Computed values

Task: estimate the r2SCAN meta-GGA result for Al2GaN6Sc3 in No. 8 (-0.8% strain applied along the [001] axis).
Answer: volume 12.1 Å³/atom

Q: What does SOGGA11 give for CoNi5 in No. 10 (under biaxial strain of +0.5% in the (100) plane)?
A: The volume is 11.8 Å³/atom.

Task: estimate the GFN1-xTB (tight binding) result for AgCu2I4 in No. 111 (under biaxial strain of +2% in the (110) plane).
Answer: volume 34.1 Å³/atom

Q: What does rev-vdW-DF2 give for Se2Si in No. 164 (-2% strain applied along the [11-20] axis)?
A: The volume is 21.4 Å³/atom.
Measurements on unstrained Se2Si (Ibam) find a volume of 28.25 Å³/atom (diffraction).

Q: What does r2SCAN meta-GGA give for Ti2W5 in C2/m (-0.8% uniaxial strain along [010])?
A: The volume is 15.9 Å³/atom.

Task: estimate the DFT (PBEsol) result for Mn4Co3Al in Immm.
Answer: volume 10.9 Å³/atom

Q: What does PET-MAD-S 1.6 (machine-learned potential) give for CuRu3Y2 in No. 166 (under biaxial strain of +1.2% in the (0001) plane)?
A: The volume is 17.7 Å³/atom.

Q: What does vdW-DF2 give for As2BaNb in No. 194?
A: The volume is 27.1 Å³/atom.

Q: What does SOGGA11-X give for I2Yb in No. 58?
A: The volume is 41.6 Å³/atom.

Q: What does PET-OMAD-S (machine-learned potential) give for Bi2InZn2 in No. 139?
A: The volume is 25.2 Å³/atom.

Task: estimate the HSE06 hybrid DFT result for C40 TiSi2 in P6222 (at 1.5 GPa).
Answer: volume 13.8 Å³/atom
As measured, TiSi2 (Fddd) at ambient pressure has a volume of 14.14 Å³/atom (diffraction).

Task: estimate the r2SCAN meta-GGA result for Cs4IrS4 in C2/m (remark: not the ground state).
Answer: volume 36.0 Å³/atom